{"compound": "CaF2", "space_group": "Pnma", "method": "vdW-DF", "volume [Å³/atom]": 13.2, "experimental value": "CaF2 (Fm-3m): volume 13.59 Å³/atom (diffraction)"}
{"compound": "AuCu3-type ScIn3", "space_group": "Pm-3m", "method": "r2SCAN", "volume [Å³/atom]": 22.5, "experimental value": "volume 22.18 Å³/atom (diffraction)"}
{"compound": "InBr", "space_group": "Cmcm, #63", "system": "-1% strain applied along the [100] axis", "method": "rev-vdW-DF2", "volume [Å³/atom]": 32.1, "experimental value": "unstrained InBr (Cmcm): volume 32.67 Å³/atom (diffraction)"}
{"compound": "ordered ZrBr1.5Cl2.5", "space_group": "P1, #1", "method": "PET-MAD-S 1.6+D3(BJ) (machine-learned potential)", "volume [Å³/atom]": 29.4}
{"compound": "Ca11Zn4Fe2As12", "space_group": "C2/m", "method": "PBE", "volume [Å³/atom]": 23.1}
{"compound": "MnFe2Al", "space_group": "R-3m, #166", "system": "under biaxial strain of +2% in the (11-20) plane", "method": "SevenNet-l3i5+D3(BJ) (machine-learned potential)", "volume [Å³/atom]": 11.4}
{"compound": "Fe7O8", "space_group": "R-3m, #166", "system": "-3% strain applied along the [0001] axis", "method": "PBEsol", "volume [Å³/atom]": 9.8}
{"compound": "GeO2", "space_group": "Fddd, #70", "method": "SevenNet-0 (machine-learned potential)", "volume [Å³/atom]": 16.9, "experimental value": "GeO2 (P42/mnm): volume 9.23 Å³/atom (diffraction)"}
{"compound": "GeSi4C5", "space_group": "Cm", "method": "r2SCAN", "volume [Å³/atom]": 11.0}
{"compound": "Cs2PbSnBr6", "space_group": "I4/mmm, #139", "method": "r2SCAN", "volume [Å³/atom]": 40.8}
{"compound": "Sn2S3Se", "space_group": "P3m1", "method": "PBE+D3(BJ)", "volume [Å³/atom]": 23.2}
{"compound": "RuFe", "space_group": "Cmmm, #65", "method": "PBE", "volume [Å³/atom]": 13.3}
{"compound": "TaNbC", "space_group": "P3m1, #156", "system": "P3m1 site ordering, fraction of unlike pairs = 30%", "method": "MACE-MPA-0 (machine-learned potential)", "volume [Å³/atom]": 13.9}
{"compound": "AuIn2", "space_group": "R3m, #160", "method": "SevenNet-0 (machine-learned potential)", "volume [Å³/atom]": 24.0, "experimental value": "AuIn2 (Fm-3m): volume 22.91 Å³/atom (diffraction)"}
{"compound": "YIn7N8", "space_group": "P4/mmm, #123", "method": "LDA", "volume [Å³/atom]": 12.6}
{"compound": "PdNi7Ge4Si4", "space_group": "Pm", "system": "+2.25% biaxial strain in the (001) plane", "method": "PBE", "volume [Å³/atom]": 13.6}
{"compound": "Fe2CoPtNi4", "space_group": "Pmm2, #25", "system": "+1.5% strain applied along the [010] axis", "method": "PBEsol", "volume [Å³/atom]": 11.3}
{"compound": "ordered Hf0.5Zr0.25Ti0.25N", "space_group": "P2/m, #10", "method": "PET-OMAD-S (machine-learned potential)", "volume [Å³/atom]": 11.0}
{"compound": "RuIr2NbO8", "space_group": "Cmm2, #35", "system": "-1.6% strain applied along the [001] axis", "method": "PBE", "volume [Å³/atom]": 11.1}
{"compound": "K2VSi2O7", "space_group": "C2/c, #15", "method": "PBE+U", "volume [Å³/atom]": 13.0}
{"compound": "CoPd2NiGe4", "space_group": "Pm, #6", "method": "MACE-MPA-0 (machine-learned potential)", "volume [Å³/atom]": 15.0}
{"compound": "InAlGe", "space_group": "P63/mmc, #194", "method": "PBE", "remark": "doubtful: it relaxed to a cell whose proportions differ from the given one's by over 8%", "volume [Å³/atom]": 24.0}
{"compound": "CoPtSi2", "space_group": "Pm, #6", "system": "under 6 GPa", "method": "PET-OMat-S (machine-learned potential)", "volume [Å³/atom]": 13.1}
{"compound": "paraguanajuatite (Bi2Se3)", "system": "under biaxial strain of +1% in the (0001) plane", "method": "PBE+D3(BJ)", "volume [Å³/atom]": 28.4, "experimental value": "unstrained Bi2Se3 (R-3m): volume 28.38 Å³/atom (diffraction)"}